First-principles data

| Crystal | Space group | Case | Method | Remark | Result | measured |
|---|---|---|---|---|---|---|
| BaP | Immm | - | r²SCAN | - | density 3.966 g/cm3; average nearest-neighbour interatomic distance 2.755 angstrom; unit-cell parameter a 4.806 angstrom; unit cell dimension b 7.073 angstrom; lattice constant c 8.292 angstrom; mean bond length between the Ba site and its 7 nearest neighbours 3.361 angstrom | - |
| rhombohedral ordered Hg0.75Zn0.25Se | R3m | - | r2SCAN+D3(BJ)-ATM | - | computed energy gap 0.00 eV | - |
| CsRbTe2 | Pmc21 | - | GGA-PBEsol | - | average electron effective mass 0.88 m_0 | - |
| TiNiSi | P4/nmm | - | MACE-MPA-0 (machine-learned potential) | - | lowest zone-center optical phonon frequency (negative if imaginary) 156.0 cm^-1 | - |
| orthorhombic Ca2Y2AgAuTe6 | Amm2 | (001) biaxial strain, ε_∥ = +2%, ε_⊥ = 0 | r²SCAN | - | average nearest-neighbour interatomic distance 2.923 angstrom; min. Te–1NN distance 2.747 angstrom; largest Te–ligand distance in the first coordination shell 3.357 angstrom | - |
| tetragonal MnCoAl | P4/nmm | - | HSE12 | doubtful: it relaxed to a cell whose proportions differ from the given one's by over 8%; without LO-TO splitting | highest-frequency Γ mode without LO–TO splitting 297 cm^-1 | - |
| trigonal Y3PtZn2 | P-3m1 | at the lattice parameters of Sc3PtZn2 | GGA-PBEsol | - | ρλ along the c-axis 15.09 10⁻¹⁶ Ω m² | - |
| rhombohedral ZnS | R3m | at the lattice parameters of ZnSe | DSH+SOC | - | computed energy gap 3.25 eV | ZnS (sphalerite, F-43m): band gap 3.8 eV (p-type) |
| cubic Rb2NaCaF6 | Fm-3m | under an applied pressure of 9 GPa | r²SCAN | - | unit-cell parameter a 8.388 angstrom; density 3.917 g/cm3; average nearest-neighbour interatomic distance 2.252 angstrom; min. Na–1NN distance 2.066 angstrom; largest Na–ligand distance in the first coordination shell 2.066 angstrom; ΔV/V -14.84 % | - |
| tetragonal CoNi2Al3 | P4/mmm | - | MS-PBEl | - | near-Fermi-level density of states (DOS, window half-width ≈ 0.2 eV) 0.418 states/eV per atom | - |
| rhombohedral PtTe | R-3m | uniaxial [1-100] strain of -1.2% | HSE06+D3(BJ) | - | average volume per atom 21.2 Å³/atom | unstrained PtTe (R-3m): volume 22.65 Å³/atom (diffraction) |
| hexagonal Zr3Ir2PdAl3 | P-62m | - | BLYP | - | average volume per atom 18.3 Å³/atom | - |
| hexagonal BaPtTe | P63/mmc | - | PET-OMAD-S (machine-learned potential) | - | compression modulus 63 GPa | - |
| triclinic SrAg2SiS3Se | P1 | - | HSE | - | computed minimum vertical band gap 2.132 eV | - |
| monoclinic ZrMoSe4 | C2/m | - | rVV10 | - | enthalpy of formation -0.77 eV per atom | - |
| monoclinic Zr3S3Se2Te | Cm | (001) biaxial strain, ε_∥ = +1.5%, ε_⊥ = 0 | HSE06+D3(BJ) | - | computed minimum vertical band gap 0.946 eV | - |